Computed values

- NiCoHfSi2 [I-4m2, no. 119]: PBEsol V/N 13 Å³/atom
- Pb2ScTaS6 [Pmma]: PBE average electron effective mass 0.42 m0
- VTaN [P4/nmm, no. 129]: r2SCAN V/N 12 Å³/atom
- ZnHgCuO3 [Cm, no. 8], P = 8 GPa: PBEsol computed E_gap 0.0 eV
- Co4Nb3Ti [P4/mmm, no. 123], +2% (001) biaxial strain, out-of-plane dimension fixed: LDA D(E) averaged from about 0.2 eV below to about 0.2 eV above EF 1.695 states/eV per atom, near-EF spin polarization -12.36 %, largest on-site spin moment 0.623 μB
- GeSb2SeTe3, 2D sheet, uniaxial ΔL/L0 = +1.2% along the in-plane direction orthogonal to a shortest lattice vector: PBEsol (remark: doubtful) conduction band minimum below the vacuum level 5.1 eV
- TiZrBa2O6 [P4/mmm, no. 123], P4/mmm symmetry prior to optimization: PBEsol V/N 14 Å³/atom
- CrCuBaYO5 [P4mm, no. 99]: CHGNet 0.3.0 (machine-learned potential) shear modulus (VRH average) 39.19 GPa, VRH Young's modulus 103.3 GPa, C11 209.8 GPa, C12 120.4 GPa, C13 54.42 GPa, C33 91.38 GPa
- BiSbSeTe2 [Pm, no. 6]: PET-OMAD-S+D3(BJ) (machine-learned potential) V/N 29 Å³/atom
- Mn2PdCo3 [P3m1, no. 156]: PBE (remark: doubtful: the cell isn't fully relaxed) D(E) averaged from about 0.2 eV below to about 0.2 eV above EF 1.259 states/eV per atom, near-EF spin polarization -39.19 %, largest on-site spin moment 1.784 μB
- NiHfSi2 [Pmm2, no. 25]: LDA D(E) averaged from about 0.4 eV below to about 0.4 eV above EF 0.411 states/eV per atom
- gamma-Si3N4 [Fd-3m, no. 227]: MACE-MPA-0 (machine-learned potential) shear modulus (VRH average) 275.8 GPa, VRH Young's modulus 646.3 GPa, structural energy difference relative to the P63/m form 151.9 meV/atom [observed: shear modulus 148 GPa (γ, spinel, nanoindentation), Young's modulus 583.8 GPa (cubic spinel (gamma), ceramic, Brillouin scattering)]